When an Al-for-Zn substitution (AlZn) in MgCdZn2O4 (space group Pmm2) (1-in-8 replacement) is calculated with DFT-HSE06, the calculated largest E_g near the Fermi energy is 2.160 eV and the calculated HOMO-LUMO gap is 0.000 eV.

We ran DFT-PBEsol on the (010) surface of GaAl2B2N5 (space group Imm2) (21.4 Å film) and found that its surface energy per unit area is 2.9 J/m2.

We ran SevenNet-0 (machine-learned potential) on Ti substituting for W in hexagonal WC (space group P-6m2) (1 in 18) and found that its ΔE_sub is -1.6 eV.

When the (100) facet of Fe6Ga2Al (space group C2/m) (7.9 Å thick) is calculated with r2SCAN+rVV10 (remark: doubtful: the cells may differ in a second way, such as a distortion that only some of them made, so their differences needn't come from the stated change), the E_vac − E_F is 3.9 eV.

When a neutral La vacancy in LaBiO2Te (space group I4mm) (25-atom cell, from the pure elements) is calculated with DFT-PBEsol (remark: doubtful: the cell, or its vacuum, may be too small for this result), the E_form is 8.8 eV.

When Ba2InGaO5 (space group Ima2) is calculated with PBEsol+D3(BJ) (remark: doubtful: it includes the strain energy of another functional's geometry), the ΔE_f is -2.4 eV per atom.

We ran DFT-PBEsol on SrAgCu (space group P-6m2) and found that its density of states within about 0.2 eV of the Fermi energy is 0.367 states/eV per atom, its mean carrier speed at the Fermi energy is 7.415 10⁵ m/s, its VRH shear modulus G is 20.77 GPa, its VRH Young's modulus is 54.51 GPa, its elastic stiffness constant C11 is 90.49 GPa and its elastic stiffness constant C12 is 51.47 GPa.

When the (100) surface of Ti2TaW2Mo4 (space group C2/m) (6.4 Å film) is calculated with rVV10, the E_vac − E_F is 4.5 eV.

We ran DFT-PBEsol on Hf2NbCN2 (space group I4mm) (remark: without LO-TO splitting) and found that its highest optical phonon frequency at Γ is 606 cm-1.

We ran HISS on the (100) facet of CdZnO2 (space group Pna2_1) (8.8 Å thick) (remark: doubtful: it includes the strain energy of another functional's geometry) and found that its surface energy per unit area is 0.9 J/m2.

When a neutral Ca-on-Zr antisite in CaZrIr2 (space group P4/mmm) (32-atom cell) is calculated with MVS, the density of states within about 0.4 eV of the Fermi energy is 0.343 states/eV per atom.

When a N-for-O substitution (NO) in SrRu2O6 (space group P-31m) (1-in-18 replacement) is calculated with DFT-HSE06 (remark: doubtful: it includes the strain energy of another functional's geometry), the ΔE_sub is 3.5 eV.

We ran DFT-r2SCAN on Y2NiAl4Si2 (space group C2/m) and found that its cell parameter a is 5.799 Å, its lattice constant b is 5.799 Å and its lattice parameter c is 10.02 Å.

When Zn2CuAg (space group Imma) is calculated with optPBE-vdW (remark: doubtful: the cell and its end members may not have kept one structure), the excess enthalpy over a mechanical mixture of Fd-3m ZnAg and Fd-3m ZnCu is 28.26 meV per atom.

We ran DFT-PBEsol on the (001) facet of Tl2ZnF4 (space group I4/mmm) (6.9 Å thick) and found that its calculated minimum direct band gap is 3.995 eV.

We ran r2SCAN+rVV10 on the (110) facet of Ag3CuAl3 (space group I4mm) (10.5 Å thick) and found that its density of states within about 0.2 eV of the Fermi energy is 0.242 states/eV per atom.

When Cu2CdSiTe4 (space group Pmn2_1) is calculated with DFT-PBEsol, the V/N is 27 Å3/atom.

We ran DFT-HSE06 on a C-for-Ge substitution (CGe) in double perovskite MgLa2GeO6 (1-in-4 replacement) and found that its cell parameter a is 5.523 Å, its lattice parameter c is 13.52 Å, its ⟨d_NN⟩ (dopant site, 6-fold coordination) is 2.029 Å and its relative change in volume per atom is 2.017 %.

We ran DFT-PBEsol on CaMnIrO4 (space group P2/m) and found that its net magnetization is 0.6 μB/atom.

We ran DFT (LDA) on Ca4IrO6 (space group R-3c) and found that its maximum spin magnetic moment on a single atom is 0.426 μ_B. As measured, it has an ordered moment of 0.42 μB (for Ir, taking the moments' arrangement from a calculation, at 4 K, by neutron diffraction, on a powder).

We ran DFT-r2SCAN on a Pt-for-Sn substitution (PtSn) in hexagonal Ti3Sn (1-in-6 replacement) and found that its cell parameter a is 5.829 Å, its lattice parameter c is 4.768 Å, its ⟨d_NN⟩ (dopant site, 12-fold coordination) is 2.877 Å and its relative change in volume per atom is -1.639 %.

When a Hf-for-Y substitution (HfY) (8-fold site) in Y10Ga3As3 (space group P-62m) (doped with 5% hafnium) is calculated with DFT-HSE06, the density of states within about 0.4 eV of the Fermi energy is 0.467 states/eV per atom.

When a neutral In vacancy (VIn) (next to 3 In and 2 Zn) in BaZnIn6 (space group P4/mmm) (32 atoms per supercell) is calculated with DFT-r2SCAN, the average outward breathing displacement of the defect's nearest neighbours is -0.191 Å and the maximum displacement of a host atom from its unrelaxed position is 0.414 Å.

When BaSrCdAs2 (space group Cmc2_1) is calculated with PET-OMat-S (machine-learned potential) (remark: without LO-TO splitting), the highest optical phonon frequency at Γ is 166 cm-1.